Calculated properties

| Compound | Space group | Case | Theory | Remark | Computed band gap [eV] | lab value |
|---|---|---|---|---|---|---|
| U2Ta | I4/mmm | - | DFT (r2SCAN) | - | 0.00 | - |
| C2H4O2SSe | Pc | -2% uniaxial strain along [010] | HSE06+D3 | - | 4.43 | - |
| ZrB<sub>12</sub> (zirconium dodecaboride) | Fm-3m | - | WC | - | 0.00 | band gap = 0 eV (a metal, no gap) |
| C<sub>29</sub>H<sub>23</sub>OP | Cc | at 2 GPa | DFT-LDA | - | 3.31 | - |
| TiAl<sub>7</sub> | Fm-3m | +2% biaxial strain in the (001) plane, other dimensions held | hybrid DFT (HSE06) | - | 0.00 | - |
| tellurite (tellurium dioxide) | - | at 6 GPa | HSE06+D3 | - | 3.25 | TeO2 (Pbca) at ambient pressure: optical gap = 3.7 eV (optical absorption) |
| SnH<sub>3</sub>Cl | Cmc2<sub>1</sub> | at 1 GPa | rev-vdW-DF2 | - | 3.99 | - |
| ZnTe (zinc telluride) | P6<sub>4</sub>22 | at 4 GPa | DFT (PBEsol) | - | 0.72 | ZnTe (sphalerite, F-43m) at ambient pressure: band gap = 2.25 eV (at Γ) |
| HfMnC | P-62m | -2.4% biaxial strain in the (0001) plane, other dimensions held | revTPSS | - | 0.00 | - |
| Ba<sub>3</sub>Y<sub>4</sub>O<sub>9</sub> | R3 | -2.4% biaxial strain in the (0001) plane | DFT (PBEsol) | - | 3.49 | unstrained Ba3Y4O9 (R3): band gap = 5.59 eV (powder, diffuse reflectance) |
| SnPtS<sub>3</sub>Te | P3m1 | -1.6% uniaxial strain along [11-20] | hybrid DFT (HSE06) | - | 0.00 | - |
| Sr2IrInO6 | C2/m | +1.5% biaxial strain in the (001) plane, other dimensions held | DFT (PBEsol) | - | 0.00 | - |
| P<sub>4</sub>SeO<sub>7</sub> | P-1 | at 6 GPa | HSE06+D3(BJ) | - | 3.95 | - |
| TaZr<sub>2</sub>Ru<sub>4</sub>Ge<sub>2</sub>Si<sub>2</sub> | Immm | - | HISS | - | 0.00 | - |
| Ag15P4S16Cl3 | I-43d | - | hybrid DFT (HSE06) | - | 2.50 | - |
| In<sub>4</sub>Ga<sub>2</sub>Te<sub>3</sub>Se<sub>3</sub> | P3m1 | at 2 GPa | MN12-SX | - | 0.77 | - |
| β-cristobalite silica | I-42d | +1.2% biaxial strain in the (100) plane | DD-r2SCANH | - | 10.47 | unstrained SiO2 (α-quartz, P3121): band gap = 8.9 eV |
| Co2B | I4/mcm | at 7.5 GPa | HSE12s | doubtful: it relaxed to a cell whose proportions differ from the given one's by over 8% | 0.00 | Co2B (I4/mcm) at ambient pressure: band gap = 0 eV (a metal, no gap) |
| Ru<sub>2</sub>NiAl<sub>3</sub> | P4/mmm | +1.6% uniaxial strain along [001], other dimensions held | DFT (PBEsol) | - | 0.00 | - |
| FeZn<sub>2</sub>Al<sub>6</sub> | P-62m | -0.5% biaxial strain in the (0001) plane | DFT (PBEsol) | - | 0.00 | - |
| CoSnF<sub>6</sub> | I4/m | spins alternating (110) planes | HISS | doubtful: the cells may differ in a second way, such as a distortion that only some of them made, so their differences needn't come from the stated change | 5.07 | - |
| Mg2In2O5 | P63/mmc | - | hybrid DFT (HSE06) | - | 2.91 | - |
| TaBAsO | P4/nmm | on the lattice of VBAsO | SCAN | - | 0.00 | - |
| CoAu2Sn2 | P3m1 | - | hybrid DFT (HSE06) | - | 0.00 | - |
| U<sub>2</sub>Hf | P6/mmm | - | HSE03 | - | 0.00 | - |
| BaSrSc<sub>4</sub>O<sub>8</sub> | F-43m | - | B3LYP | - | 5.27 | - |
| SrMgSi | Pnma | -1% uniaxial strain along [100] | DFT (r2SCAN) | - | 0.18 | - |
| TiSn<sub>2</sub>S<sub>2</sub>Te<sub>2</sub>Se<sub>2</sub> | C2/m | -1% biaxial strain in the (100) plane | HSE06+D3(BJ) | - | 0.00 | - |
| Si<sub>5</sub>S<sub>6</sub> | C2/m | +0.8% uniaxial strain along [100] | hybrid DFT (HSE06) | - | 0.00 | - |
| rocksaline MgWN<sub>2</sub> | - | +2% biaxial strain in the (0001) plane | DFT (r2SCAN) | - | 0.80 | - |
| In<sub>3</sub>BN<sub>2</sub>P<sub>2</sub> | P3m1 | -1.2% biaxial strain in the (0001) plane | TPSS | - | 0.00 | - |
| PtCuF4 | Immm | +1.5% uniaxial strain along [100] | hybrid DFT (HSE06) | - | 0.00 | - |